Simulation summary

Within rVV10, monoclinic C₄H₁₀F₄SnS₂ in P2₁/c, monoclinic is found to have a calculated band gap Eg of 3.7 eV.
trigonal MgAl₂SnO₆ in P-3m1, trigonal was studied in SCAN+rVV10, where its average volume per atom equals 11 Å^3/atom.
monoclinic Nb₃VPt₄Si₄ in Pm, monoclinic was studied in r2SCAN, where its density ρ equals 11.28 g/cm3, its average nearest-neighbor distance equals 2.471 Å, its a-axis lattice constant equals 6.365 Å, its unit cell dimension b equals 3.844 Å, its lattice constant c equals 7.355 Å and its β (conventional cell) equals 90.17 deg.
wurtzite-stannite Ag₂HgSnSe₄ (+1% uniaxial strain along [010]) was studied in r2SCAN, where its longest Ag bond length in the first coordination shell equals 2.685 Å and its mean transverse normal strain equals -0.371 %.
YNiZn4 in F-43m was studied in PBEsol, where its heat of formation equals -0.2 eV per atom.
orthorhombic ZrGeTe₄ in Cmc2₁, orthorhombic (at 1.5 GPa) was studied in r2SCAN+rVV10, where its a-axis lattice constant equals 3.979 Å, its unit cell dimension b equals 15.74 Å, its lattice constant c equals 10.98 Å, its density ρ equals 6.515 g/cm3, its average nearest-neighbor distance equals 2.727 Å and its ⟨d⟩ from the Zr site to its 8 NNs equals 2.964 Å. When ZrGeTe4 (orthorhombic layered, Cmc21) is measured, a = 3.986, b = 15.95, c = 11.021 Å (single crystal XRD, on the paper's own axes).
monoclinic ordered Ba₀.₂Ca₀.₈Te₀.₆Se₀.₄ in Cm, monoclinic was studied in vdW-DF2, where its calculated minimum direct band gap equals 2.075 eV.
monoclinic C₇H₅FO₂ in P2₁, monoclinic was studied in LDA (remark: doubtful), where its me* equals 3.75 m_0.
Y2Sc2O in P4/mmm (at 2 GPa) was studied in MACE-MPA-0 (machine-learned potential), where its average volume per atom equals 21 Å^3/atom.
Within LDA+SOC, hexagonal ordered TiP₀.₅Sb₀.₅ in P6₃/mmc, hexagonal (-1% uniaxial strain along [11-20]) is found to have an electronic density of states near the Fermi level (within about 0.2 eV) of 0.336 states/eV per atom, a strain energy Es of 0.854 meV/atom and a stress along the uniaxial loading direction (positive for tension) of -1.567 GPa.
Within PBEsol+SOC, rock-salt ZnTe in Fm-3m is found to have a calculated band gap Eg of 0.0 eV. Experiment gives ZnTe (phase not stated) a band gap of 2.26 eV (300 K, direct; zincblende and wurtzite not distinguished).
Within MN15, tetragonal KAlSe₂ in I-42d, tetragonal is found to have a calculated band gap Eg of 4.9 eV.